Within PBE+D3(BJ), MoSeTe in P3̄m1 (+3% biaxial strain in the (0001) plane) is found to have a strain energy of 21.02 meV/atom and a mean in-plane normal stress in the tension-positive convention of 4.990 GPa.
Within PBE+D3(BJ), ordered WS₁.₂₅Se₀.₇₅ in Pm (Pm order with 55% unlike pairs) is found to have an energy measured from that of the Pm ordering with an unlike-pair fraction of 35% of -6.755 meV/atom.
WO3 in Pm-3m was studied in r²SCAN (remark: doubtful: two programs disagree under PBEsol), where its mean atomic volume equals 13.8 Å³ per atom. In the lab, WO3 (P21/c) shows a volume of 13.24 Å³/atom (diffraction).
ordered Cd₀.₅Hg₀.₅Se in P3m1 (+2.4% uniaxial strain along [1-100]) was studied in optB88-vdW, where its lowest zone-centre optic mode frequency (negative when imaginary) equals 26.43 cm⁻¹.
Within HSE06@PBE, GaAlO₃ in Cm (+2% uniaxial strain along [010]) is found to have a calculated VBM–CBM gap of 4.60 eV. Experiment gives GaAlO3 (alloy, R-3c) a band gap of 6.45 eV (film, XPS energy-loss onset).
Within PBE, Mg3Ti2O7 in Cmc21 (+2.4% biaxial strain in the (001) plane) is found to have a harmonic average of the effective mass of holes over crystal directions of 1.096 m0.
NbSb2 in C2/m (-3.6% biaxial strain in the (010) plane) was studied in SCAN, where its density of states N(E) averaged over approximately E_F ± 0.2 eV equals 0.194 states/eV per atom.
anatase-type zirconium oxide was studied in LDA, where its lowest zone-centre optic mode frequency (negative when imaginary) equals 121.0 cm⁻¹.
ordered GaP₀.₅Sb₀.₅ in R3̄m was studied in PBEsol, where its calculated VBM–CBM gap equals 0.00 eV.
Within MACE-MPA-0+D3(BJ) (machine-learned potential), MgBiSbSe₄ in C2/m is found to have a shear modulus (VRH average) of 12.71 GPa, a VRH Young's modulus of 34.02 GPa, a Voigt-Reuss-Hill Poisson ratio ν_VRH of 0.339, a polycrystalline P-wave velocity of 2.925 km/s, a transverse sound velocity v_t of the polycrystalline aggregate of 1.444 km/s and a θ_D from elastic constants of 162.7 K.
titania in Fd3̄m was studied in RPBE, where its mean atomic volume equals 25.0 Å³ per atom. Experiment gives TiO2 (P42/mnm) a volume of 10.38 Å³/atom (diffraction).
CaEuAl₈ in Cmmm was studied in PBE+U, where its net magnetization equals 0.70 Bohr magnetons per atom.
BiSb₃Se₆ in R3m (+0.75% shear strain between [1-100] and [0001]) was studied in r2SCAN+D3(BJ), where its strain energy equals 0.096 meV/atom and its τ equals 0.151 GPa.
CoNiAl in P3m1 (-2.25% biaxial strain in the (10-10) plane) was studied in PBEsol, where its density of states N(E) averaged over approximately E_F ± 0.2 eV equals 1.061 states/eV per atom, its mean Fermi velocity ⟨v_F⟩ equals 2.190 10⁵ m/s, its electron spin polarization in an energy window around E_F equals -33.45 %, its largest local magnetic moment (spin contribution) equals 0.839 μB and its mean in-plane normal stress in the tension-positive convention equals -7.062 GPa.
ordered FeNi₂Ge₀.₅Si₀.₅ in P4/mmm was studied in LDA, where its mass density equals 8.737 g/cm^3, its mean nearest-neighbour distance equals 2.444 angstrom, its lattice parameter along the a axis equals 3.503 angstrom, its unit-cell parameter c equals 6.928 angstrom and its average Ni-site bond length (12 nearest neighbors) equals 2.468 angstrom.
AgBiNb₂O₆ in Pmm2 was studied in PBE (remark: doubtful: the gap is so narrow that the bands may be inverted), where its CBM effective mass equals 0.42 m0.